First-principles data

When an atomically thin sheet of InSe (indium(II) selenide) (two layers, parallel, Se over Se) is calculated with PBE+D3(BJ), the ionization energy is 5.73 eV.

When a sheet of WSeTe (two layers, turned 180°, Te over W) is calculated with LDA (remark: doubtful), the ionization energy is 5.28 eV.

We ran HSE06 on an atomically thin sheet of Bi<sub>2</sub>Te<sub>2</sub>Se (two layers, turned 180°, Te over Te) and found that its calculated min. direct gap is 1.275 eV.

When an atomically thin sheet of GeBi<sub>2</sub>Te<sub>4</sub> is calculated with PBE, the calculated band gap E<sub>g</sub> is 1.08 eV.

We ran PBEsol on monoclinic Sn<sub>2</sub>S<sub>2</sub>SeTe (space group Pm) and found that its E<sub>f</sub> is -0.29 eV/atom.

When an atomically thin sheet of GeSb<sub>2</sub>Se<sub>4</sub> (two layers, turned 180°, Se over a deeper Se) is calculated with PBE (remark: doubtful), the electron work function is 5.58 eV.

We ran revPBE on tetragonal Ta<sub>4</sub>MoWCo<sub>2</sub> intermetallic (space group P4/mmm) (1 + 1 superlattice) and found that its net magnetization is 0.25 μ_B/atom.

We ran PBE on Ta3Nb3As2P4 (space group Imm2) (1 + 1 superlattice) and found that its atomic volume is 16.5 Å³ per atom.

When monoclinic In<sub>2</sub>BiSbSe<sub>4</sub> (space group C2/m) is calculated with PET-OMat-S (machine-learned potential), the E<sub>f</sub> is -0.35 eV/atom.

When hexagonal niobium tungsten selenide NbWSe<sub>4</sub> (space group P-6m2) is calculated with PW91, the average DOS within approximately ±0.4 eV of the Fermi level is 0.393 states/eV per atom.

We ran HSEsol on a sheet of WS2 (two layers, turned 180°, S over a hollow) and found that its calculated band gap E<sub>g</sub> is 2.01 eV.

When an atomically thin sheet of VTe<sub>2</sub> (vanadium(IV) telluride) (two layers, parallel, Te over a hollow) is calculated with LDA, the electron work function is 5.27 eV.

When an atomically thin sheet of In<sub>2</sub>SeS (two layers, turned 180°, S over Se) is calculated with PBEsol+D3(BJ), the binding energy per unit area between the two layers is 0.308 J m⁻².

When Ti2PdPtGeSi (space group Pmm2) (1 + 1 superlattice) is calculated with PBE, the density is 7.926 g/cm³, the average distance from each atom to its closest neighbor is 2.557 Å, the cell parameter a is 4.189 Å, the cell length b is 4.197 Å, the length of lattice vector c is 5.935 Å and the average distance from Pt to its 8 nearest neighbors is 2.573 Å.

We ran WC on Ti2AgLi (space group P4mm) (remark: doubtful: it includes the strain energy of another functional's geometry) and found that its E<sub>f</sub> is -0.02 eV/atom.

When rhombohedral Pb<sub>2</sub>CSi (space group R3m) is calculated with WC, the average DOS within approximately ±0.4 eV of the Fermi level is 0.235 states/eV per atom.

We ran LDA on an atomically thin sheet of MoS<sub>2</sub> (moly disulfide) (two layers, parallel, S over a hollow) (remark: doubtful) and found that its electron affinity (EA) is 4.37 eV.

When hcp palladium (space group P6<sub>3</sub>/mmc) is calculated with PET-OMat-S (machine-learned potential), the atomic volume is 15.4 Å³ per atom. In the lab, Pd (Fm-3m) shows a volume of 14.75 Å³/atom (diffraction).

When an atomically thin sheet of TaSSe (two layers, parallel, Se over S) is calculated with LDA (remark: doubtful), the electron work function is 5.97 eV.

We ran PW91 on Heusler Ni<sub>2</sub>MnIn and found that its average DOS within approximately ±0.4 eV of the Fermi level is 0.675 states/eV per atom, its spin polarisation near the Fermi level is -31.71 % and its highest spin moment of any atom is 3.453 μB. When it is measured, the ordered moment is 3.7 μB (for Mn, 15 K, XMCD).

We ran PBEsol on AlSbO3 (space group Pm-3m) and found that its hole eff. mass (directional harmonic avg.) is 0.264 m0.

We ran r2SCAN on tetragonal TiTaRu<sub>2</sub> intermetallic (space group P4/mmm) and found that its calculated band gap E<sub>g</sub> is 0.00 eV.

We ran LDA on 1T-SnSSe (remark: doubtful: it includes the strain energy of another functional's geometry) and found that its E<sub>f</sub> is -0.40 eV/atom.

When WVN2 (space group Pmma) is calculated with PET-OMat-S (machine-learned potential), the atomic volume is 9.5 Å³ per atom.

We ran PBE+D3 on orthorhombic AlGaAsP (space group Pmm2) (4 + 4 superlattice) and found that its calculated band gap E<sub>g</sub> is 1.30 eV.

We ran PBE0 on rhombohedral Al<sub>2</sub>AsP (space group R3m) (1 + 1 superlattice) and found that its calculated band gap E<sub>g</sub> is 2.78 eV.

When 4H hexagonal metallic silver is calculated with EAM (force field), the atomic volume is 17.2 Å³ per atom. As measured, it has a volume of 18.04 Å³/atom (diffraction).

We ran PBE on PdNiSiGe (space group Pm) (1 + 1 superlattice) and found that its E<sub>f</sub> is -0.38 eV/atom.

We ran r2SCAN on monoclinic Mg<sub>2</sub>CdZnSe<sub>2</sub>S<sub>2</sub> (space group Cm) (4 + 4 superlattice) and found that its E<sub>f</sub> is -1.07 eV/atom.

When hexagonal barium silver arsenide BaAgAs (space group P6<sub>3</sub>/mmc) is calculated with r2SCAN, the arithmetic mean of the Voigt and Reuss shear moduli is 32.53 GPa, the VRH Young's modulus is 80.27 GPa, the single-crystal elastic constant C11 is 112.9 GPa, the single-crystal elastic constant C12 is 35.43 GPa, the single-crystal elastic constant C13 is 25.63 GPa and the single-crystal elastic constant C33 is 68.73 GPa.

When CaLaBi (space group I4/mmm) (1 + 1 superlattice) is calculated with PET-OMAD-S (machine-learned potential), the atomic volume is 32.8 Å³ per atom.

When monoclinic Co<sub>2</sub>Ni<sub>2</sub>SiGe<sub>3</sub> (space group Pm) (1 + 1 superlattice) is calculated with PBE, the average DOS within approximately ±0.4 eV of the Fermi level is 0.417 states/eV per atom.